Computed values

compound  space group  system  method  remark  result  lab value
beta-GaS  P63/mmc  -  PET-MAD-S 1.6+D3(BJ) (machine-learned potential)  -  cell volume per atom 21.4 Å^3/atom  volume = 21.57 Å³/atom (diffraction)
MgO  Fm-3m  -  HSE06  -  computed band gap Eg 6.22 eV  band gap = 7.7 eV (approximate)
(10-10) CrPtTe4 surface  No. 164  film thickness 10.3 Å  PBEsol  -  vacuum work function 4.94 eV  -
Li4AgInSn2  R-3m  -  PBE  -  electronic density of states near the Fermi level (within about 0.4 eV) 0.269 states/eV per atom  -
Fe2Pd3Pt3  No. 42  -  PBE  -  ρ_calc 14.30 g/cm3; average nearest-neighbor distance 2.711 angstrom; cell parameter a 5.504 angstrom; lattice parameter b 7.670 angstrom; length of lattice vector c 11.18 angstrom; mean Pd–neighbor distance (12 nearest neighbors) 2.766 angstrom  -
Sn2Ge2Se3Te  No. 6  atomically thin sheet, 2 ML  rev-vdW-DF2  -  harmonic average of the effective mass of holes over crystal directions 0.172 m_0  -
(001) Mo surface  -  film thickness 6.3 Å  LDA  doubtful: it includes the strain energy of another functional's geometry  surface formation energy 3.62 J/m²  Mo (Im-3m): mean surface energy = 1.96 J/m² (solid at melting point)
(11-20) ordered Ga0.25Al0.75N surface  No. 156  film thickness 6.3 Å  PBEsol  -  ionization energy 5.89 eV  -